DFT results

CaCu4In (F-43m) | GGA-PBEsol (remark: not checked against measurements) | electron-phonon coupling constant λ: 0.313 | transport electron-phonon coupling constant λtr: 0.310 | logarithmic average phonon frequency ω_log: 14.6 meV
Cu4InMg (F-43m) | r²SCAN + spin-orbit coupling (remark: not checked against measurements) | electron-phonon coupling constant λ: 0.371 | transport electron-phonon coupling constant λtr: 0.368 | logarithmic average phonon frequency ω_log: 13.6 meV
L12 NbRh3 | GGA-PBEsol (remark: not checked against measurements) | electron-phonon coupling constant λ: 0.243 | transport electron-phonon coupling constant λtr: 0.243 | logarithmic average phonon frequency ω_log: 21.7 meV
PZr (Fm-3m) | r²SCAN (remark: not checked against measurements) | electron-phonon coupling constant λ: 0.782 | transport electron-phonon coupling constant λtr: 1.17 | logarithmic average phonon frequency ω_log: 16.1 meV
LaPd2Si2 (I4/mmm) | RPBE (remark: not checked against measurements) | electron-phonon coupling constant λ: 0.392 | λtr (∥ a): 0.469 | λtr,c: 0.369 | logarithmic average phonon frequency ω_log: 14.6 meV
L10 PtZn | GGA-PBEsol (remark: not checked against measurements) | electron-phonon coupling constant λ: 0.149 | λtr (∥ a): 0.142 | λtr,c: 0.170 | logarithmic average phonon frequency ω_log: 12.1 meV
Hf2Si (I4/mcm) | RPBE (remark: not checked against measurements) | electron-phonon coupling constant λ: 0.279 | λtr (∥ a): 0.261 | λtr,c: 0.321 | logarithmic average phonon frequency ω_log: 15.2 meV
AlCu3 (Pmmn), axes labelled so that a is shorter than b | r²SCAN (remark: not checked against measurements) | electron-phonon coupling constant λ: 0.278 | λtr (∥ a): 0.259 | transport electron-phonon coupling constant λtr along b: 0.276 | λtr,c: 0.290 | logarithmic average phonon frequency ω_log: 17.7 meV
GeNi2Sr (P63/mmc) | r²SCAN (remark: not checked against measurements) | electron-phonon coupling constant λ: 0.302 | λtr (∥ a): 0.306 | λtr,c: 0.276 | logarithmic average phonon frequency ω_log: 14.4 meV
D022 Al3Nb, D0_22 structure | RPBE (remark: not checked against measurements) | electron-phonon coupling constant λ: 0.0868 | λtr (∥ a): 0.0839 | λtr,c: 0.101 | logarithmic average phonon frequency ω_log: 29.7 meV
Ni3Sn-type MoRh3 | r²SCAN + spin-orbit coupling (remark: not checked against measurements) | electron-phonon coupling constant λ: 0.461 | λtr (∥ a): 0.435 | λtr,c: 0.456 | logarithmic average phonon frequency ω_log: 21.1 meV
AuCuSn (I4/mmm) | r²SCAN + spin-orbit coupling (remark: not checked against measurements) | electron-phonon coupling constant λ: 0.489 | λtr (∥ a): 0.527 | λtr,c: 0.469 | logarithmic average phonon frequency ω_log: 7.43 meV
W | RPBE (remark: not checked against measurements) | electron-phonon coupling constant λ: 0.265 | transport electron-phonon coupling constant λtr: 0.267 | logarithmic average phonon frequency ω_log: 18.4 meV [measured: electron–phonon coupling constant = 0.29 (empirical value)]
rock-salt CNb | RPBE (remark: not checked against measurements) | electron-phonon coupling constant λ: 0.922 | transport electron-phonon coupling constant λtr: 1.23 | logarithmic average phonon frequency ω_log: 24.9 meV [measured: electron–phonon coupling constant = 0.61]
Al2CuMg (Cmcm) | GGA-PBEsol (remark: not checked against measurements) | electron-phonon coupling constant λ: 0.238 | λtr (∥ a): 0.225 | transport electron-phonon coupling constant λtr along b: 0.228 | λtr,c: 0.216 | logarithmic average phonon frequency ω_log: 23.7 meV
CInTi2 MAX phase | GGA-PBEsol (remark: not checked against measurements) | electron-phonon coupling constant λ: 0.125 | λtr (∥ a): 0.144 | λtr,c: 0.133 | logarithmic average phonon frequency ω_log: 30.6 meV
NiAs-type IrSn (P63/mmc) | r²SCAN + spin-orbit coupling (remark: not checked against measurements) | electron-phonon coupling constant λ: 0.390 | λtr (∥ a): 0.376 | λtr,c: 0.444 | logarithmic average phonon frequency ω_log: 9.62 meV
C40 NbSi2 (P6222) | r²SCAN (remark: not checked against measurements) | electron-phonon coupling constant λ: 0.370 | λtr (∥ a): 0.372 | λtr,c: 0.332 | logarithmic average phonon frequency ω_log: 28.1 meV
CuS2 (Pnnm) | RPBE (remark: not checked against measurements) | electron-phonon coupling constant λ: 0.493 | λtr (∥ a): 0.587 | transport electron-phonon coupling constant λtr along b: 0.535 | λtr,c: 0.577 | logarithmic average phonon frequency ω_log: 14.0 meV [measured: CuS2 (Pa-3): electron–phonon coupling constant = 0.47 (by McMillan's formula, from Tc and the Debye temperature)]
η2-CuAl (C2/m) | RPBE (remark: not checked against measurements) | electron-phonon coupling constant λ: 0.221 | transport electron–phonon coupling strength λtr^xx, x along a: 0.209 | yy transport coupling constant λtr, with y parallel to b: 0.206 | zz transport e-ph coupling constant λtr: 0.226 | logarithmic average phonon frequency ω_log: 20.7 meV
CsCl-type AlOs | r²SCAN + spin-orbit coupling (remark: not checked against measurements) | electron-phonon coupling constant λ: 0.456 | transport electron-phonon coupling constant λtr: 0.444 | logarithmic average phonon frequency ω_log: 15.4 meV
hcp Re (P63/mmc) | r²SCAN + spin-orbit coupling (remark: not checked against measurements; the phonons aren't converged; the lattice has imaginary phonons at 295 K in one or more functionals) | electron-phonon coupling constant λ: 0.565 | λtr (∥ a): 0.541 | λtr,c: 0.550 | logarithmic average phonon frequency ω_log: 16.1 meV [measured: electron–phonon coupling constant = 0.46 (by McMillan's formula, McMillan formula from Tc and Debye temperature)]
SiZr2 (I4/mcm) | GGA-PBEsol (remark: not checked against measurements) | electron-phonon coupling constant λ: 0.195 | λtr (∥ a): 0.197 | λtr,c: 0.214 | logarithmic average phonon frequency ω_log: 21.1 meV
RhB (P63/mmc) | r²SCAN (remark: not checked against measurements) | electron-phonon coupling constant λ: 0.161 | λtr (∥ a): 0.180 | λtr,c: 0.155 | logarithmic average phonon frequency ω_log: 24.4 meV
Pd2Si (P-62m) | GGA-PBEsol (remark: not checked against measurements) | electron-phonon coupling constant λ: 0.309 | λtr (∥ a): 0.326 | λtr,c: 0.374 | logarithmic average phonon frequency ω_log: 10.1 meV
bcc Mg | r²SCAN (remark: not checked against measurements; the phonons aren't converged; the lattice has imaginary phonons at 295 K in one or more functionals) | electron-phonon coupling constant λ: 0.379 | transport electron-phonon coupling constant λtr: 0.393 | logarithmic average phonon frequency ω_log: 10.2 meV [measured: Mg (P63/mmc): electron–phonon coupling constant = 0.35]
CaCu5-type LaCu5 (P6/mmm) | GGA-PBEsol (remark: not checked against measurements; the phonons aren't converged) | electron-phonon coupling constant λ: 0.454 | λtr (∥ a): 0.440 | λtr,c: 0.529 | logarithmic average phonon frequency ω_log: 10.7 meV
Au2Ga2In (P63/mmc) | r²SCAN (remark: not checked against measurements) | electron-phonon coupling constant λ: 0.460 | λtr (∥ a): 0.424 | λtr,c: 0.465 | logarithmic average phonon frequency ω_log: 8.93 meV
θ-TaN (P-6m2) | GGA-PBEsol (remark: not checked against measurements) | electron-phonon coupling constant λ: 0.0364 | λtr (∥ a): 0.0369 | λtr,c: 0.0397 | logarithmic average phonon frequency ω_log: 18.7 meV
SrAg2Si2 (I4/mmm) | r²SCAN (remark: not checked against measurements) | electron-phonon coupling constant λ: 0.258 | λtr (∥ a): 0.273 | λtr,c: 0.250 | logarithmic average phonon frequency ω_log: 18.4 meV
NiSi (Pmmn), axes labelled so that a is shorter than b | RPBE (remark: not checked against measurements) | electron-phonon coupling constant λ: 0.218 | λtr (∥ a): 0.334 | transport electron-phonon coupling constant λtr along b: 0.276 | λtr,c: 0.214 | logarithmic average phonon frequency ω_log: 19.6 meV
Ag2InMg (Fm-3m) | GGA-PBEsol (remark: not checked against measurements; the lattice has imaginary phonons at 295 K in one or more functionals) | electron-phonon coupling constant λ: 0.331 | transport electron-phonon coupling constant λtr: 0.346 | logarithmic average phonon frequency ω_log: 6.63 meV